DFT results

ordered CdS0.5Se0.5 [P3m1] by PBEsol → volume per atom 26 Å³/atom
cubic BAs, biaxial ε∥ = +2.4%, (111) plane by PET-OMAD-S (machine-learned potential) → total energy per atom referenced to zero strain 15.82 meV per atom, average of the two in-plane principal stresses (tension taken as positive) 7.388 GPa
alpha-Sn [Fd-3m], pressurized to 0.5 GPa by PBEsol → volume per atom 35 Å³/atom [expt.: Sn (Fd-3m) at ambient pressure: volume = 34.19 Å³/atom (diffraction)]
zinc-blende BeSe [F-43m] by PBE → directional harmonic mean hole mass ⟨1/mh*⟩⁻¹ 0.358 m0
zinc-blende ZnS [F-43m], +2.4% biaxial strain in the (001) plane by GW (G0W0@PBE) → computed direct band gap 3.203 eV [expt.: unstrained ZnS (zincblende, F-43m): band gap = 3.7 eV (300 K)]
TiW3 [P4/mmm] by PBEsol → basal-plane resistivity due to electron-phonon scattering at 300 K 5.949 μΩ-cm, c-axis ρe-ph at 300 K 6.762 μΩ-cm, dimensionless electron–phonon coupling λel-ph 0.296, electron mean free path (EMFP) at 300 K 12.28 nm
B2AsBi [P-4m2], cell parameters taken from B2AsSb by HSE06 → computed Eg 0.9 eV
TaTiAl6 [Cmmm] by LDA (remark: doubtful: it includes the strain energy of another functional's geometry) → mixing energy relative to TiAl3 and TaAl3 in the I4/mmm structure -5.970 meV per atom